{"formula": "cubic cadmium sulfide", "sg": "F-43m, no. 216", "case": "uniaxially strained by +1% along [111]", "xc": "Stillinger-Weber (force field)", "remark": "without LO-TO splitting", "highest-frequency Γ mode without LO–TO splitting [cm-1]": 381, "lab value": "CdS (F-43m): highest zone-centre phonon = 246 cm⁻¹ (film, 4.1 nm, 100 K, in situ resonant Raman)"}
{"formula": "monoclinic RbK5Cr2O7", "sg": "Pc, no. 7", "xc": "DFT (r2SCAN)", "magnetic moment per atom [Bohr magnetons per atom]": 0.00}
{"formula": "orthorhombic RuGe2", "sg": "Cmce, no. 64", "case": "(001) biaxial strain, ε = +2%", "xc": "DFT (LDA)", "N(E) within ~0.4 eV of EF [states/eV per atom]": 0.596}
{"formula": "W2Nb2Se3Te5", "sg": "P3m1", "xc": "rev-vdW-DF2", "remark": "doubtful", "N(E) within ~0.4 eV of EF [states/eV per atom]": 0.472}
{"formula": "Ge3N4", "sg": "P31c", "case": "-1.6% biaxial strain in the (0001) plane", "xc": "DFT-PBEsol", "elastic strain energy [meV atom⁻¹]": 6.994, "avg. in-plane stress (+ = tension) [GPa]": -5.660}
{"formula": "trigonal SnGeS4", "sg": "P-3m1, no. 164", "xc": "MACE-MPA-0 (machine-learned potential)", "remark": "doubtful: it includes the strain energy of another functional's geometry", "enthalpy of formation [eV per atom]": -0.24}
{"formula": "tetragonal Ta3Ru2", "sg": "P4/mmm, no. 123", "case": "at p = 3 GPa", "xc": "DFT-PBEsol", "dilatation ΔV/V [%]": -1.113}
{"formula": "cubic AuAg", "sg": "Pm-3m, no. 221", "xc": "MS2", "remark": "doubtful", "mean carrier speed at the Fermi energy [10⁵ m/s]": 11.54}
{"formula": "monoclinic GeSi3", "sg": "P2/m, no. 10", "case": "(001) biaxial strain, ε = +0.8%", "xc": "Tersoff (force field)", "mean atomic volume [Å^3/atom]": 20.9}
{"formula": "PbSiGe2", "sg": "P-4m2", "case": "+1.5% shear strain between [100] and [001]", "xc": "DFT-PBEsol", "average distance from each atom to its closest neighbor [Å]": 2.507, "smallest first-neighbour distance of germanium [Å]": 2.450, "longest Ge–neighbour distance in the first coordination sphere [Å]": 2.683}
{"formula": "monoclinic PbCd3Se2Te2", "sg": "Pm, no. 6", "case": "(010) biaxial strain, ε = -0.8%", "xc": "SevenNet-l3i5 (machine-learned potential)", "mean atomic volume [Å^3/atom]": 35.4}
{"formula": "tetragonal CoGa3", "sg": "P4_2/mnm, no. 136", "xc": "DFT-PBE", "N(E) within ~0.4 eV of EF [states/eV per atom]": 0.385}
{"formula": "CdHg2ZnTe4", "sg": "Pmm2", "xc": "DFT-PBEsol", "enthalpy of formation [eV per atom]": -0.24}
{"formula": "AlB3N4", "sg": "Pm", "case": "+1.8% shear strain between [100] and [010]", "xc": "DFT (LDA)", "electron effective mass m* [m_0]": 0.63}
{"formula": "RbAgBrI", "sg": "R3m", "xc": "DFT-PBE", "density [g cm⁻³]": 4.600, "average distance from each atom to its closest neighbor [Å]": 3.143, "lattice parameter a [Å]": 4.679, "cell parameter along the c axis [Å]": 22.86, "average of the 6 shortest interatomic distances from the Rb site [Å]": 3.547}
{"formula": "rhombohedral Li2NbBiO6", "sg": "R3, no. 146", "case": "(0001) biaxial strain, ε = +4.5%", "xc": "MACE-MPA-0 (machine-learned potential)", "elastic strain energy [meV atom⁻¹]": 32.35, "avg. in-plane stress (+ = tension) [GPa]": 8.684}